Relaxed structures from a DFT study of interstitial N in HfZrO4 (Cmmm)

They can include metastable forms and reference structures, such as a clean host or a free molecule. Learned potentials proposed many of the starting structures, and made any amorphous part.

A periodic cell (Hf12NO48Zr12, charge -5), relaxed in r2SCAN with forces of up to 0.45 eV/Å left:
73
Lattice="6.855 -6.8707 0 -6.855 -6.8707 0 0 0 -9.7154" pbc="T T T"
O -1.36 -10.266 -9.676
O 1.408 -10.336 -9.661
O -1.319 -3.429 -9.693
O 1.357 -3.433 -9.709
O -2.088 -6.621 -9.535
O 2.106 -6.544 -9.505
O 0.002 -12.401 -8.093
Zr 0.019 -10.266 -8.094
O -3.449 -8.97 -8.133
O 3.462 -8.97 -8.133
O 0.019 -8.168 -8.143
Zr -3.476 -6.863 -8.108
Zr 3.51 -6.855 -8.107
O 0.014 -5.478 -8.115
Zr 0.025 -3.407 -8.102
O 0.025 -1.288 -8.097
O -3.46 -4.736 -8.033
O 3.534 -4.724 -8.035
O 1.37 -10.252 -6.472
Hf -3.354 -10.239 -6.474
O -1.33 -10.23 -6.465
Hf 3.396 -10.247 -6.474
O -4.79 -6.852 -6.47
O -2.092 -6.891 -6.497
O 2.122 -6.875 -6.5
O 4.821 -6.865 -6.469
Hf 0.02 -6.774 -6.523
O -1.342 -3.371 -6.487
O 1.382 -3.387 -6.487
Hf 0.017 -13.716 -6.446
O 0.03 -8.144 -5.029
O 0.01 -12.403 -4.856
O 0.011 -5.503 -4.936
O -3.397 -4.749 -4.924
O 3.455 -4.742 -4.928
Zr 0.02 -3.465 -4.867
O -3.422 -8.98 -4.813
O 3.426 -8.982 -4.81
Zr -3.463 -6.866 -4.843
Zr 3.497 -6.86 -4.84
O 0.026 -1.304 -4.85
Zr 0.021 -10.152 -4.673
O -2.056 -6.723 -3.412
O 2.079 -6.656 -3.435
O -1.308 -3.456 -3.269
O 1.337 -3.458 -3.253
Hf 0.003 -13.641 -3.192
O -1.439 -10.469 -3.225
O 1.47 -10.521 -3.221
Hf 0.033 -7.132 -3.173
O -4.72 -6.882 -3.199
O 4.754 -6.9 -3.219
Hf 3.421 -3.55 -3.222
Hf -3.391 -3.539 -3.222
Zr 0.041 -9.821 -1.71
O -0.031 -5.505 -1.653
O 0.006 -12.397 -1.606
O -3.55 -9.064 -1.625
O 3.622 -9.084 -1.621
Zr 3.064 -7.055 -1.604
Zr -3.111 -7.019 -1.612
O -3.311 -4.835 -1.606
O 3.346 -4.826 -1.605
Zr 0.004 -3.444 -1.623
O 0.012 -1.318 -1.627
O -1.174 -8.02 -1.544
N 1.174 -8.035 -1.523
Hf 0 -13.674 -0.057
Hf 0.032 -6.902 -0.117
O -4.729 -6.891 -0.049
O 4.758 -6.906 -0.034
Hf -3.426 -3.527 -0.007
Hf 3.466 -3.531 -0.014

A periodic cell (Hf12NO48Zr12, charge -4, atomic moments summing to 0.7 μB), relaxed in r2SCAN with forces of up to 0.33 eV/Å left:
73
Lattice="6.855 -6.8707 0 -6.855 -6.8707 0 0 0 -9.7154" pbc="T T T"
O -1.343 -10.26 -9.698
O 1.394 -10.334 -9.685
O -1.317 -3.445 -9.692
O 1.359 -3.449 -9.706
O -2.083 -6.625 -9.54
O 2.1 -6.558 -9.515
O 0.003 -12.409 -8.091
Zr 0.02 -10.29 -8.109
O -3.436 -8.974 -8.135
O 3.452 -8.974 -8.138
O 0.021 -8.186 -8.137
Zr -3.474 -6.863 -8.109
Zr 3.505 -6.856 -8.107
O 0.015 -5.507 -8.074
Zr 0.026 -3.438 -8.098
O 0.024 -1.305 -8.104
O -3.463 -4.734 -8.035
O 3.533 -4.725 -8.039
O 1.362 -10.257 -6.475
Hf -3.367 -10.237 -6.476
O -1.32 -10.244 -6.472
Hf 3.412 -10.242 -6.476
O -4.792 -6.852 -6.474
O -2.087 -6.909 -6.487
O 2.117 -6.898 -6.486
O 4.82 -6.868 -6.473
Hf 0.019 -6.826 -6.496
O -1.341 -3.385 -6.482
O 1.384 -3.401 -6.482
Hf 0.015 -0.02 -6.464
O 0.004 -12.408 -4.864
O 0.023 -8.176 -4.917
O 0.015 -5.526 -4.911
O -3.428 -4.741 -4.923
O 3.49 -4.735 -4.92
Zr 0.022 -3.47 -4.864
Zr 0.021 -10.241 -4.76
O -3.429 -8.977 -4.819
O 3.439 -8.98 -4.813
Zr -3.467 -6.864 -4.844
Zr 3.501 -6.857 -4.84
O 0.025 -1.315 -4.849
O -2.069 -6.678 -3.408
O 2.088 -6.622 -3.427
O -1.309 -3.459 -3.265
O 1.345 -3.456 -3.251
Hf 0.002 -13.658 -3.19
O -1.398 -10.362 -3.243
O 1.436 -10.437 -3.245
O -4.728 -6.885 -3.199
O 4.756 -6.904 -3.213
Hf -3.392 -3.529 -3.228
Hf 3.428 -3.533 -3.225
Hf 0.027 -7.023 -3.146
Zr 0.045 -9.838 -1.673
O 0.007 -12.389 -1.617
O -3.544 -9.06 -1.622
O 3.608 -9.08 -1.621
O -1.167 -7.997 -1.58
N 1.154 -8.021 -1.567
Zr -3.125 -7.01 -1.614
Zr 3.077 -7.046 -1.607
O -0.028 -5.492 -1.64
O -3.338 -4.827 -1.614
O 3.377 -4.817 -1.615
Zr 0.009 -3.42 -1.619
O 0.011 -1.314 -1.623
Hf -0.001 -13.668 -0.057
Hf 0.027 -6.912 -0.098
O -4.732 -6.888 -0.044
O 4.758 -6.904 -0.03
Hf -3.417 -3.526 -0.009
Hf 3.461 -3.528 -0.016

A periodic cell (Hf12NO48Zr12, charge +1, atomic moments summing to 1.6 μB), relaxed in r2SCAN with forces of up to 0.20 eV/Å left:
73
Lattice="6.855 -6.8707 0 -6.855 -6.8707 0 0 0 -9.7154" pbc="T T T"
Hf -3.405 -10.326 -9.712
O -1.325 -10.314 -9.698
Hf -6.828 -6.893 -9.693
O -4.779 -6.893 -9.692
Hf -3.402 -3.472 -9.711
O -1.324 -3.48 -9.696
O 4.787 -6.891 -9.622
O 0.03 -12.433 -8.097
Zr 0.036 -10.319 -8.097
O -3.416 -9.003 -8.097
O 3.403 -9.003 -8.096
O 0.039 -8.199 -8.096
Zr -3.381 -6.9 -8.097
Zr 3.294 -6.9 -8.097
O 0.042 -5.588 -8.096
O -3.416 -4.794 -8.098
O 3.4 -4.793 -8.096
Zr 0.037 -3.466 -8.097
O 0.027 -1.353 -8.097
O 4.786 -6.892 -6.57
Hf -3.405 -10.326 -6.481
O -1.326 -10.313 -6.496
O 1.367 -10.318 -6.457
Hf -6.828 -6.893 -6.501
O -4.78 -6.893 -6.502
O -2.091 -6.893 -6.463
Hf -0.015 -6.892 -6.463
Hf -3.402 -3.474 -6.483
O -1.324 -3.481 -6.498
O 1.366 -3.468 -6.458
O 2.092 -6.897 -6.398
Zr 3.624 -6.889 -4.972
O -0.035 -12.45 -4.867
Zr 0.002 -10.33 -4.861
O -3.435 -9.002 -4.855
O 3.54 -9.008 -4.89
Zr -3.506 -6.894 -4.886
O 3.514 -4.784 -4.876
Zr 0.003 -3.456 -4.862
O -0.032 -1.338 -4.868
O -0.067 -8.206 -4.845
O -0.059 -5.578 -4.846
O -3.433 -4.786 -4.848
O -1.335 -10.314 -3.24
O 1.359 -10.332 -3.239
N 2.013 -7.603 -3.24
O -4.814 -6.896 -3.239
O -2.194 -6.899 -3.239
Hf -0.255 -6.879 -3.24
O 4.754 -6.894 -3.239
O 2.034 -6.302 -3.234
O -1.333 -3.474 -3.24
O 1.358 -3.467 -3.238
Hf 3.443 -3.458 -3.24
Hf -3.409 -3.447 -3.239
Hf -0.004 -0.023 -3.24
O -0.035 -12.45 -1.612
Zr 0.001 -10.33 -1.618
O -3.433 -9.003 -1.623
O 3.54 -9.007 -1.589
O -0.068 -8.205 -1.633
Zr -3.506 -6.893 -1.594
O -0.061 -5.579 -1.632
O -3.433 -4.786 -1.63
O 3.516 -4.783 -1.603
Zr 0.002 -3.457 -1.617
O -0.033 -1.337 -1.611
Zr 3.625 -6.889 -1.505
O 2.092 -6.896 -0.081
O 1.366 -10.317 -0.022
O -2.092 -6.893 -0.015
Hf -0.015 -6.891 -0.014
O 1.367 -3.469 -0.021

A periodic cell (Hf12NO48Zr12, charge -2, atomic moments summing to 0.8 μB), relaxed in r2SCAN with forces of up to 0.16 eV/Å left:
73
Lattice="6.855 -6.8707 0 -6.855 -6.8707 0 0 0 -9.7154" pbc="T T T"
O 1.368 -10.369 -9.695
O -1.332 -10.283 -9.71
Hf -3.418 -3.505 -9.714
O -1.33 -3.442 -9.707
O 1.36 -3.449 -9.709
O -2.075 -6.656 -9.573
O 2.109 -6.628 -9.572
O 0.001 -12.423 -8.081
Zr 0.018 -10.319 -8.105
O -3.421 -8.968 -8.132
O 3.44 -8.968 -8.138
O 0.027 -8.204 -8.125
Zr -3.463 -6.852 -8.106
Zr 3.502 -6.852 -8.107
O 0.024 -5.544 -8.071
O 3.507 -4.724 -8.051
Zr 0.016 -3.461 -8.1
O 0.021 -1.322 -8.12
O -3.456 -4.726 -8.042
O -1.324 -10.262 -6.479
O 1.355 -10.27 -6.477
Hf -3.4 -10.239 -6.478
Hf 3.433 -10.234 -6.477
O -4.787 -6.857 -6.477
O -2.077 -6.903 -6.478
Hf 0.022 -6.862 -6.477
O 2.118 -6.897 -6.477
O 4.819 -6.872 -6.478
O -1.338 -3.397 -6.477
O 1.37 -3.406 -6.476
Hf 0.018 -0.057 -6.477
O -0.001 -12.422 -4.872
Zr 0.014 -10.318 -4.851
O 0.025 -5.544 -4.884
O -3.455 -4.725 -4.912
O 3.51 -4.723 -4.905
Zr 0.015 -3.461 -4.853
O -3.421 -8.969 -4.822
O 3.441 -8.969 -4.816
O 0.026 -8.204 -4.83
Zr -3.461 -6.853 -4.849
Zr 3.504 -6.85 -4.847
O 0.021 -1.323 -4.834
O -2.075 -6.658 -3.382
O 2.11 -6.627 -3.384
O 1.366 -10.367 -3.26
Hf 0.017 -13.679 -3.195
O -1.334 -10.287 -3.242
O -4.73 -6.871 -3.192
Hf 0.025 -6.932 -3.179
O 4.761 -6.88 -3.187
Hf -3.418 -3.505 -3.24
Hf 3.441 -3.492 -3.236
O -1.331 -3.442 -3.245
O 1.358 -3.448 -3.245
O 0.02 -12.363 -1.62
Zr 0.02 -10.028 -1.619
O -3.481 -9.022 -1.62
O 3.473 -9.024 -1.619
N 1.015 -8.116 -1.62
O -1.035 -8.027 -1.619
Zr -3.166 -6.957 -1.619
Zr 3.184 -6.949 -1.62
O 0.003 -5.505 -1.619
O -3.372 -4.788 -1.62
O 3.422 -4.781 -1.619
Zr 0.012 -3.42 -1.618
O 0.015 -1.305 -1.619
Hf 0.026 -6.932 -0.059
O 4.762 -6.878 -0.052
Hf 0.015 -13.678 -0.044
O -4.729 -6.872 -0.049
Hf 3.442 -3.492 -0.002

A periodic cell (Hf12NO48Zr12, atomic moments summing to 0.8 μB), relaxed in r2SCAN with forces of up to 0.17 eV/Å left:
73
Lattice="6.855 -6.8707 0 -6.855 -6.8707 0 0 0 -9.7154" pbc="T T T"
O -1.324 -10.323 -9.69
O -2.102 -6.892 -9.702
O 4.764 -6.91 -9.687
Hf -3.402 -3.482 -9.713
O -1.322 -3.478 -9.69
Hf 3.451 -3.458 -9.714
Hf 0 -0.025 -9.713
O 0.014 -12.444 -8.098
Zr 0.042 -10.326 -8.097
O -3.424 -9.004 -8.095
O 3.41 -9.015 -8.095
O 0.021 -8.215 -8.098
Zr -3.448 -6.905 -8.098
Zr 3.353 -6.906 -8.102
O 0.021 -5.574 -8.098
O -3.425 -4.802 -8.095
O 3.411 -4.793 -8.096
Zr 0.041 -3.465 -8.097
O 0.019 -1.349 -8.097
Hf -3.403 -10.328 -6.478
O -1.324 -10.327 -6.502
O 1.367 -10.327 -6.458
O -4.787 -6.897 -6.468
O -2.102 -6.89 -6.493
Hf -0.024 -6.893 -6.479
O 4.764 -6.909 -6.509
Hf -3.402 -3.484 -6.479
O -1.322 -3.476 -6.5
O 1.366 -3.464 -6.457
Hf 0.003 -0.025 -6.482
O 2.077 -6.894 -6.431
O -0.017 -12.443 -4.863
Zr -0.003 -10.321 -4.861
O -3.424 -9.01 -4.852
O 3.535 -9.026 -4.905
O -0.091 -8.219 -4.893
Zr -3.434 -6.895 -4.862
Zr 3.51 -6.899 -4.894
O -0.062 -5.574 -4.876
O 3.521 -4.772 -4.887
Zr -0.003 -3.463 -4.859
O -0.022 -1.344 -4.859
O -3.423 -4.784 -4.837
O -1.336 -10.323 -3.24
O 1.355 -10.307 -3.238
Hf 3.436 -10.293 -3.236
N 2.012 -7.566 -3.231
O -4.784 -6.896 -3.24
O -2.115 -6.921 -3.239
Hf -0.068 -6.893 -3.242
O 4.775 -6.87 -3.242
O 2.012 -6.171 -3.226
O -1.338 -3.463 -3.24
O 1.355 -3.467 -3.238
Hf 3.44 -3.472 -3.236
Hf 0.013 -0.018 -3.239
O -0.017 -12.443 -1.617
Zr -0.005 -10.322 -1.616
O -3.425 -9.008 -1.625
O 3.545 -9.029 -1.569
O -0.086 -8.218 -1.591
Zr -3.436 -6.895 -1.616
Zr 3.505 -6.899 -1.595
O -0.068 -5.573 -1.605
O -3.423 -4.785 -1.638
O 3.531 -4.768 -1.587
Zr -0.006 -3.462 -1.618
O -0.022 -1.345 -1.621
O 2.076 -6.894 -0.051
O 1.367 -10.327 -0.021
O -4.789 -6.896 -0.011
Hf -0.023 -6.892 -0.003
O 1.366 -3.464 -0.022

A periodic cell (Hf12NO48Zr12, atomic moments summing to 0.8 μB), relaxed in r2SCAN with forces of up to 0.22 eV/Å left:
73
Lattice="6.855 -6.8707 0 -6.855 -6.8707 0 0 0 -9.7154" pbc="T T T"
O 1.346 -10.315 -9.689
Hf -3.428 -3.499 -9.686
N -4.958 -6.158 -9.352
Zr -0.037 -10.319 -8.09
O -3.356 -8.999 -8.088
O 3.421 -8.982 -8.116
O -0.047 -8.182 -8.103
Zr -3.338 -6.884 -8.104
Zr 3.408 -6.877 -8.09
O -0.003 -5.544 -8.098
O 3.429 -4.762 -8.098
Zr -0.018 -3.429 -8.097
O -0.009 -1.312 -8.114
O -0.217 -12.394 -8.032
O -3.228 -4.719 -8.02
Hf -3.416 -10.305 -6.479
O 1.36 -10.32 -6.508
O -4.784 -6.883 -6.532
Hf -0.004 -6.872 -6.479
O 2.072 -6.876 -6.486
O 4.751 -6.93 -6.463
Hf 6.832 -6.866 -6.497
Hf -3.406 -3.414 -6.47
O 1.358 -3.426 -6.501
O -1.339 -10.273 -6.435
O -2.086 -6.856 -6.444
O -1.317 -3.38 -6.447
O 0.025 -12.422 -4.872
Zr 0.041 -10.307 -4.859
O -3.454 -8.985 -4.856
O 0.043 -8.193 -4.866
Zr -3.513 -6.868 -4.91
Zr 3.425 -6.876 -4.863
O 0.032 -5.544 -4.864
O -3.449 -4.76 -4.857
O 3.43 -4.77 -4.869
Zr 0.039 -3.425 -4.859
O 0.024 -1.317 -4.855
O 3.424 -8.98 -4.825
O -1.322 -10.32 -3.257
O -2.057 -6.895 -3.332
Hf 0.04 -6.867 -3.255
O 4.767 -6.856 -3.255
O -1.335 -3.457 -3.258
O 1.364 -10.305 -3.22
O -4.757 -6.875 -3.209
O 2.086 -6.88 -3.229
Hf 3.452 -3.459 -3.245
Hf -3.41 -3.436 -3.231
O 1.366 -3.423 -3.22
Hf -0.003 -0.002 -3.247
O -3.336 -9.003 -1.651
Zr -3.264 -6.899 -1.742
O -0.107 -1.329 -1.655
O -0.023 -12.423 -1.641
Zr 0.005 -10.31 -1.619
O 3.443 -9.007 -1.594
O -0.017 -8.189 -1.627
Zr 3.436 -6.899 -1.626
O -0.022 -5.552 -1.635
O -3.403 -4.794 -1.629
O 3.424 -4.773 -1.619
Zr -0.005 -3.429 -1.624
O -4.785 -7.435 -0.166
O -1.344 -10.313 -0.019
Hf 0.019 -6.868 -0.004
O 2.072 -6.876 -0.009
Hf 6.767 -6.876 -0.022
O -2.076 -6.839 -0.03
O 4.733 -6.841 0.001
O -1.34 -3.434 -0.01
O 1.351 -3.427 -0.005
Hf 3.43 -3.448 -0.008

A periodic cell (Hf24NO96Zr24, charge -5), relaxed in r2SCAN:
145
Lattice="-13.71 0 0 -6.855 -6.8707 9.7154 -6.855 6.8707 9.7154" pbc="T T T"
Zr -10.373 -0.009 1.595
Zr -3.343 -0.006 1.6
O -8.943 -0.069 3.232
O -4.771 -0.061 3.241
Hf -6.856 -0.03 3.163
O -15.78 -0.014 3.29
Hf -13.711 0.017 3.302
O -11.642 -0.008 3.288
Zr -10.253 -0.04 4.846
Zr -3.457 -0.031 4.847
O -6.854 1.282 4.832
O -10.211 2.068 4.827
O -3.488 2.077 4.833
Zr -6.847 3.395 4.846
O -17.143 -2.141 4.87
O -10.281 -2.145 4.87
O -6.855 -1.359 4.859
O -13.707 -1.324 4.87
O -13.716 1.329 4.86
Zr -13.701 3.559 5.053
Hf -17.144 -3.515 6.483
Hf -10.281 -3.533 6.489
O -8.198 -3.471 6.48
O -5.515 -3.469 6.48
O -15.071 -3.428 6.471
O -12.357 -3.438 6.474
O -15.803 -0.021 6.475
O -11.615 -0.024 6.475
O -8.928 -0.044 6.483
Hf -6.855 -0.026 6.455
O -4.78 -0.036 6.486
Hf -13.708 0.094 6.503
O -12.257 3.208 6.5
O -15.158 3.267 6.494
Hf -10.265 3.347 6.489
Hf -17.149 3.36 6.486
O -8.169 3.359 6.454
O -5.535 3.367 6.467
Zr -13.684 3.901 8.016
O -6.864 -5.569 8.098
O -13.756 -5.517 8.067
O -17.1 -4.814 8.089
O -10.336 -4.819 8.087
Zr -13.716 -3.463 8.091
Zr -6.858 -3.464 8.121
O -17.16 -2.167 8.099
O -10.261 -2.176 8.1
O -6.854 -1.353 8.082
O -13.712 -1.326 8.088
Zr -17.115 -0.059 8.097
Zr -10.3 -0.071 8.096
O -13.713 1.318 8.112
O -6.856 1.29 8.085
O -17.192 2.047 8.12
O -10.205 2.031 8.118
Zr -6.861 3.408 8.096
O -17.293 4.688 8.091
O -10.086 4.659 8.091
O -6.856 5.51 8.097
O -14.9 5.713 8.161
N -12.551 5.686 8.189
O -19.224 -3.459 9.725
Hf -17.149 -3.523 9.715
O -12.36 -3.454 9.715
Hf -10.278 -3.546 9.71
O -8.2 -3.461 9.723
O -15.068 -3.445 9.717
O -8.93 -0.051 9.704
Hf -20.564 -0.033 9.717
O -18.486 -0.045 9.703
O -15.798 -0.025 9.713
Hf -13.708 0.041 9.664
O -11.619 -0.023 9.713
O -19.231 3.402 9.724
Hf -17.128 3.385 9.709
O -15.098 3.447 9.746
Hf -10.28 3.37 9.707
O -8.177 3.395 9.736
O -18.472 6.818 9.673
O -8.955 6.798 9.692
Hf -6.87 6.85 9.71
O -12.302 3.358 9.758
O -15.819 -6.64 9.903
O -11.615 -6.558 9.933
Zr -13.702 3.414 11.245
O -20.57 -5.56 11.335
Zr -13.713 -3.468 11.331
O -17.13 -2.139 11.316
O -10.295 -2.141 11.312
O -20.564 -1.327 11.319
O -13.707 -1.345 11.319
Zr -17.165 -0.037 11.342
Zr -10.252 -0.042 11.341
O -20.563 1.33 11.281
O -13.72 1.3 11.342
O -17.146 2.085 11.341
Zr -20.555 3.445 11.331
O -17.167 4.741 11.322
O -10.273 4.739 11.315
O -20.557 5.546 11.348
O -13.702 5.519 11.301
O -13.715 -5.542 11.375
O -17.215 -4.759 11.378
O -10.18 -4.754 11.391
Zr -20.57 -3.426 11.433
O -10.249 2.078 11.353
O -15.06 -3.429 12.95
O -12.357 -3.438 12.942
O -22.661 -0.011 12.944
O -18.47 -0.001 12.934
O -15.775 -0.041 12.908
Hf -13.71 -0.05 12.919
O -11.646 -0.031 12.905
Hf -17.12 3.434 12.948
O -15.05 3.429 12.94
O -12.365 3.425 12.945
Hf -10.294 3.435 12.943
O -21.922 -3.405 12.981
O -19.204 -3.422 12.97
Hf -17.166 -3.434 12.969
Hf -10.25 -3.425 12.965
Hf -20.564 0.094 12.984
O -21.917 3.437 12.95
O -19.207 3.424 12.957
O -20.554 -1.299 14.416
O -20.57 1.357 14.548
O -17.06 2.106 14.535
O -10.347 2.109 14.539
Zr -13.712 3.407 14.547
O -24.011 -2.134 14.605
O -17.142 -2.142 14.608
O -13.7 -1.353 14.575
Zr -17.054 -0.019 14.6
Zr -10.368 -0.015 14.598
O -13.711 1.286 14.567
Zr -20.567 3.408 14.582
O -22.655 0.135 16.007
O -18.49 0.176 15.986
O -15.804 -0.063 16.211
Hf -13.722 -0.033 16.212
O -11.614 -0.039 16.232
Hf -20.551 -0.253 16.269
Zr -17.522 -0.19 17.826
Zr -23.681 -0.142 17.816
Hf -20.547 -0.055 19.306

A periodic cell (Hf24NO96Zr24, charge -4, atomic moments summing to 0.7 μB), relaxed in r2SCAN:
145
Lattice="-13.71 0 0 -6.855 -6.8707 9.7154 -6.855 6.8707 9.7154" pbc="T T T"
Zr -10.37 -0.004 1.597
Zr -3.341 -0.004 1.6
O -8.941 -0.057 3.233
Hf -6.853 -0.019 3.175
O -4.767 -0.049 3.243
O -15.776 -0.017 3.29
Hf -13.708 -0.015 3.281
O -11.641 -0.011 3.29
Zr -10.249 -0.034 4.85
O -6.851 1.289 4.837
O -10.23 2.08 4.831
O -3.458 2.088 4.84
Zr -6.844 3.401 4.848
O -17.138 -2.133 4.872
O -10.279 -2.138 4.874
O -6.853 -1.353 4.86
O -13.705 -1.323 4.877
Zr -3.454 -0.027 4.851
O -13.715 1.324 4.85
Zr -13.698 3.48 4.971
Hf -17.139 -3.508 6.483
Hf -10.28 -3.527 6.489
O -8.196 -3.465 6.48
O -5.512 -3.462 6.479
O -15.065 -3.426 6.471
O -12.357 -3.436 6.475
O -15.797 -0.013 6.477
O -11.615 -0.015 6.475
O -8.925 -0.033 6.487
Hf -6.852 -0.025 6.461
O -4.778 -0.025 6.489
Hf -13.705 0.086 6.51
O -12.286 3.29 6.478
Hf -17.144 3.379 6.482
O -15.117 3.365 6.481
Hf -10.259 3.363 6.484
O -8.169 3.365 6.458
O -5.524 3.373 6.467
O -6.862 -5.569 8.098
O -13.753 -5.499 8.077
O -17.102 -4.805 8.093
O -10.329 -4.813 8.092
Zr -6.855 -3.462 8.109
Zr -13.712 -3.432 8.094
O -17.153 -2.158 8.098
O -10.262 -2.169 8.099
O -13.709 -1.311 8.092
O -6.852 -1.349 8.091
Zr -17.114 -0.054 8.097
Zr -10.297 -0.066 8.096
O -13.707 1.343 8.103
O -6.852 1.291 8.092
O -10.231 2.044 8.108
O -17.159 2.061 8.108
Zr -6.853 3.406 8.098
Zr -13.677 3.885 8.052
O -17.28 4.692 8.094
O -10.102 4.663 8.094
O -6.854 5.51 8.096
O -14.891 5.739 8.125
N -12.568 5.708 8.142
O -19.22 -3.459 9.721
Hf -17.14 -3.513 9.713
Hf -10.281 -3.536 9.707
O -8.198 -3.46 9.719
O -15.062 -3.437 9.719
O -12.36 -3.446 9.716
Hf -20.561 -0.028 9.723
O -18.485 -0.03 9.704
O -15.794 -0.015 9.714
O -11.618 -0.015 9.715
O -8.927 -0.037 9.706
Hf -13.706 0.063 9.671
O -19.223 3.39 9.726
Hf -17.124 3.391 9.712
O -12.319 3.382 9.742
Hf -10.276 3.374 9.711
O -8.175 3.384 9.734
O -15.073 3.466 9.73
O -18.47 6.823 9.673
O -8.954 6.802 9.69
Hf -6.867 6.845 9.706
O -15.814 -6.643 9.897
O -11.617 -6.579 9.924
O -20.567 -5.567 11.337
Zr -13.709 -3.462 11.33
O -17.131 -2.133 11.318
O -10.287 -2.137 11.315
O -20.563 -1.338 11.329
O -13.705 -1.334 11.314
Zr -17.161 -0.03 11.341
Zr -10.25 -0.037 11.341
O -20.561 1.312 11.321
O -13.717 1.313 11.343
O -17.137 2.092 11.343
Zr -20.553 3.425 11.335
Zr -13.699 3.419 11.273
O -17.155 4.745 11.317
O -10.275 4.74 11.312
O -20.556 5.534 11.344
O -13.699 5.528 11.296
O -13.711 -5.541 11.367
O -17.212 -4.752 11.378
O -10.183 -4.751 11.387
Zr -20.567 -3.442 11.389
O -10.254 2.085 11.355
O -12.353 -3.438 12.946
O -18.473 -0.023 12.942
O -15.773 -0.029 12.906
Hf -13.708 -0.044 12.922
O -11.644 -0.02 12.903
O -15.046 3.441 12.941
O -12.363 3.435 12.945
Hf -10.288 3.446 12.946
O -21.909 -3.416 12.974
O -19.211 -3.426 12.966
Hf -17.153 -3.425 12.965
O -15.057 -3.429 12.952
Hf -10.258 -3.42 12.961
O -22.655 -0.031 12.951
Hf -20.562 0.038 12.998
O -21.913 3.439 12.953
O -19.205 3.429 12.959
Hf -17.12 3.447 12.95
O -20.554 -1.318 14.524
O -17.052 2.115 14.53
O -10.35 2.118 14.535
O -24.009 -2.127 14.599
O -17.136 -2.135 14.605
O -13.7 -1.349 14.57
Zr -17.05 -0.009 14.598
Zr -10.369 -0.006 14.595
O -20.565 1.343 14.55
O -13.71 1.294 14.567
Zr -20.564 3.41 14.581
Zr -13.71 3.414 14.554
O -22.66 0.181 16.011
O -18.482 0.224 15.991
O -15.805 -0.063 16.216
Hf -13.721 -0.028 16.207
O -11.614 -0.04 16.233
Hf -20.553 -0.146 16.293
Zr -17.507 -0.176 17.82
Zr -23.694 -0.128 17.814
Hf -20.551 -0.058 19.323

A periodic cell (Hf12NO48Zr12, charge -5), relaxed in r2SCAN with forces of up to 0.17 eV/Å left:
73
Lattice="6.855 -6.8707 0 -6.855 -6.8707 0 0 0 -9.7154" pbc="T T T"
Hf -0.117 -13.387 -9.712
O -1.203 -11.372 -9.712
O 1.39 -10.314 -9.712
Hf -3.037 -10.154 -9.714
N -1.284 -9.013 -9.708
Hf -0.137 -7.134 -9.709
O 4.717 -6.973 -9.712
O 2.051 -6.911 -9.713
O -4.88 -6.698 -9.714
O -2.019 -6.404 -9.712
Hf -3.41 -3.521 -9.712
O -1.313 -3.423 -9.713
O 1.406 -3.398 -9.714
Zr -0.117 -10.222 -8.2
Zr -3.403 -6.991 -8.224
O 3.425 -9.01 -8.093
Zr 3.356 -6.881 -8.105
O 0.048 -5.536 -8.091
O -3.457 -4.771 -8.062
O 3.458 -4.79 -8.089
Zr 0.095 -3.41 -8.14
O 0.002 -1.27 -8.132
O -3.573 -9.022 -7.95
O 0.144 -12.374 -7.927
O 0.291 -8.153 -7.924
O -1.368 -10.272 -6.463
Hf -6.777 -6.894 -6.498
O -2.025 -6.917 -6.497
O 4.808 -6.9 -6.517
Hf 0.032 -6.798 -6.472
Hf -3.464 -3.478 -6.499
Hf 3.427 -3.512 -6.477
O -1.348 -3.422 -6.506
O 1.356 -10.287 -6.443
O -4.737 -6.923 -6.425
O 2.142 -6.813 -6.404
O 1.328 -3.467 -6.432
O -0.022 -12.419 -4.855
Zr 0.035 -10.285 -4.854
O -3.414 -9.028 -4.855
O 3.468 -9.002 -4.856
O 0.027 -8.162 -4.854
Zr -3.368 -6.938 -4.855
Zr 3.556 -6.915 -4.856
O 0.001 -5.496 -4.854
O -3.379 -4.787 -4.855
O 3.471 -4.814 -4.854
Zr -0.085 -3.411 -4.855
O -0.006 -1.339 -4.857
O 1.355 -10.286 -3.269
O -4.736 -6.924 -3.285
O 2.142 -6.811 -3.303
O 1.329 -3.464 -3.278
O -1.368 -10.275 -3.247
Hf -6.776 -6.894 -3.217
O -2.025 -6.918 -3.216
O 4.808 -6.902 -3.192
Hf 0.032 -6.796 -3.232
Hf -3.465 -3.475 -3.211
Hf 3.426 -3.511 -3.232
O -1.349 -3.418 -3.204
O 0.144 -12.373 -1.784
O -3.568 -9.02 -1.759
O 0.287 -8.154 -1.783
O 3.424 -9.01 -1.615
Zr 3.359 -6.88 -1.605
O 0.047 -5.53 -1.621
O -3.454 -4.769 -1.648
O 3.456 -4.79 -1.621
Zr 0.093 -3.409 -1.572
O -0.001 -1.262 -1.574
Zr -0.119 -10.221 -1.505
Zr -3.405 -6.99 -1.485
